First-principles data

At the DFT-PBEsol level, CeLaRu4 (F-43m) (at a pressure of 16 GPa) shows a V/N of 16.4 Å³ per atom.

At the revPBE level, ordered Ga1.5Al0.5O3 (R3) shows a V/N of 10.0 Å³ per atom.

According to DFT (LDA), ordered CsSn0.5Ge0.5Br3 (P4/m) (under biaxial strain of +2.4% in the (100) plane, other dimensions fixed) has a calculated VBM–CBM gap of 0.41 eV. In experiments on unstrained CsSn0.5Ge0.5Br3 (alloy, Pm-3m), the band gap is 1.9 eV (diffuse reflectance).

According to DFT-PBE, VMoN2 (R-3m) (remark: doubtful) has a formation energy per atom of -0.50 eV atom⁻¹.

At the DFT-PBE level, ThCr2Si2-type KNi2Se2 (I4/mmm) (at a pressure of 3 GPa) shows a DOS near E_F (about ±0.2 eV) of 1.092 states/eV per atom.

At the DFT-r2SCAN level, YLuSi2O7 (C2) shows a mass density of 5.089 g/cm3, an average nearest-neighbor distance ⟨d_NN⟩ of 1.737 Å, a cell parameter a of 6.829 Å, a b-axis lattice constant of 8.915 Å, a c-axis length of 4.733 Å and a β (conventional cell) of 101.9 deg.

According to PBE+D3(BJ), GaB3N2P2 (P3m1) has a cell parameter a of 2.579 Å, a c-axis length of 15.77 Å, a mass density of 3.511 g/cm3 and an average nearest-neighbor distance ⟨d_NN⟩ of 1.847 Å.

According to PBEsol+D3(BJ), N2SiZn (R3m) has a calculated smallest valence-to-conduction band gap at the same k-point of 0.770 eV.

According to DFT-PBEsol, ordered CuIn0.5Al0.5O2 (C2/m) (remark: without LO-TO splitting) has a top zone-centre optical mode of 705 cm⁻¹.

According to PET-OMat-S+D3(BJ) (machine-learned potential), Lu2CdS4 (Fd-3m) has a V/N of 23.7 Å³ per atom. In experiments on Lu2CdS4 (Fd-3m), the volume is 23.41 Å³/atom (diffraction).

At the HSE06@PBE level, CdHgS2Se2Sn (C2) (lattice fixed to that of HgZnSnSe2S2) shows a calculated smallest valence-to-conduction band gap at the same k-point of 1.462 eV.

At the BLYP level, cubic perovskite NaNbO3 (remark: doubtful) shows an effective mass of electrons of 0.40 m0.